Computed values

## MgTiS2Cl2 [P-3m1, #164]
r2SCAN+rVV10 results
net spin moment: 0.00 μB per atom

## tetragonal WO3 [P4/ncc]
DFT (PBE) results
net spin moment: 0.00 μB per atom

## KAgO [Cmcm, #63]
r2SCAN meta-GGA results
E_form: -0.78 eV/atom

## LiScGeO4 [P4122, #91]
r2SCAN meta-GGA results
mass per unit volume: 4.14 g/cm³
formation energy ΔEcp relative to the most competing phases: 61 meV per atom
cohesive energy: 5.61 eV/atom

## VRh3Ge2 [Pmc21, #26]
r2SCAN meta-GGA results
mass per unit volume: 9.78 g/cm³
formation energy ΔEcp relative to the most competing phases: 57 meV per atom
cohesive energy: 5.28 eV/atom
total density of states (TDOS) at EF: 0.42 per eV per atom

## NiCoFe4O8 [R3m, #160]
r2SCAN linear response results
linear-response spin-wave stiffness constant: 284 meV Å²

## Mg3Be2Zr2N6 [R-3m, #166]
DFT (PBEsol) results
mass per unit volume: 4.58 g/cm³

## Sr4Fe4O11 [Pmmm, #47]
r2SCAN meta-GGA results
volume: 12.0 A^3/atom
experimental value: Sr4Fe4O11 (Cmmm): volume 12.17 Å³/atom (diffraction)

## SrCoGe2O6 [R3, #146], u: 8.0, double counting: following, kelvin: 600
PBEsol+DMFT at 600 K with U = 8 eV results
DMFT magnetic-ion character of the band-edge states (lesser of the two edge values, 0 if there is no gap or a broad band defines it): 0.0 %

## caesium uranate [I4/mmm, #139], without spin polarization
r2SCAN+rVV10 results
mass per unit volume: 6.65 g/cm³
cohesive energy: 5.59 eV/atom
experimental value: Cs2UO4 (I4/mmm): density 6.57 g/cm³ (ceramic, 298 K, theoretical density from X-ray lattice parameters, hot-pressed sample, powder XRD)

## Na2Li2Sn3S8 [P-4, #81]
HSE06 hybrid DFT results
calculated Eg: 2.98 eV

## Pb3W2Tc2O13 [P1, #1]
r2SCAN meta-GGA results
E_form: -1.86 eV/atom